[LDA] magnesium oxide (MgO), [001]–[110] shear strain: +1.12%: calculated band gap = 4.62 eV [observed: unstrained MgO (rock-salt, Fm-3m): band gap 8.0 eV (approximate value)]
[GW (G0W0@PBE)] cassiterite (tin dioxide): calculated band gap = 2.28 eV [observed: band gap 3.8 eV (rutile, powder, UV-vis-NIR diffuse reflectance)]
[HSE06@PBE] half-Heusler lithium zinc phosphide, uniaxially strained by -0.75% along [111]: calculated band gap = 1.88 eV [observed: unstrained LiZnP (F-43m): band gap 2.04 eV (direct)]
[GGA-PBEsol] hexagonal HfNb3N4 (P-6m2, #187), in the unit cell of HfZr3N4: calculated band gap = 0.00 eV
[GW (G0W0@PBEsol)] zinc-blende ZnSe (F-43m): calculated band gap = 2.23 eV [observed: band gap 2.58 eV (298 K)]
[GGA-PBE] cubic BAs (F-43m): calculated band gap = 1.19 eV [observed: band gap 1.83 eV (zincblende, single crystal, UV-Vis transmission)]
[GGA-PBE] tetragonal PbHCl (P4/nmm, #129), in the unit cell of PbFCl: calculated band gap = 1.78 eV
[revPBE+SOC] trigonal ZnMg2N2 (P-3m1, #164): calculated band gap = 0.87 eV
[vdW-DF-cx] rhombohedral strontium nitride hydride (Sr2NH) (R-3m, #166): calculated band gap = 1.84 eV
[r²SCAN] SnSiO4 (I-4), on the lattice of GeSiO4: calculated band gap = 3.87 eV
[HSE06@PBE] beta-cristobalite silica (I-42d, #122), under an applied pressure of 8 GPa: calculated band gap = 8.35 eV [observed: SiO2 (quartz, P3121) at ambient pressure: band gap 9.0 eV (approximate)]
[HSE06@PBE] cristobalite-type boron arsenate (I-4, #82): calculated band gap = 6.44 eV
[LDA] 2H-tin disulfide (P-3m1, #164), under biaxial strain of +1.6% in the (0001) plane: calculated band gap = 0.87 eV [observed: unstrained SnS2 (2H, P-3m1): band gap 2.2 eV (indirect)]
[GGA-PBE] NbMoCSi (P3m1), on the lattice of WMoCSi: calculated band gap = 0.00 eV
[HSE06@PBE] zinc-blende CdS (F-43m), +2.25% biaxial strain in the (110) plane, other dimensions held: calculated band gap = 1.87 eV [observed: unstrained CdS (sphalerite, F-43m): band gap 2.42 eV (298 K)]
[PBE0] trigonal ScGaAlN3 (P3m1, #156), in the unit cell of ScInAlN3: calculated band gap = 3.31 eV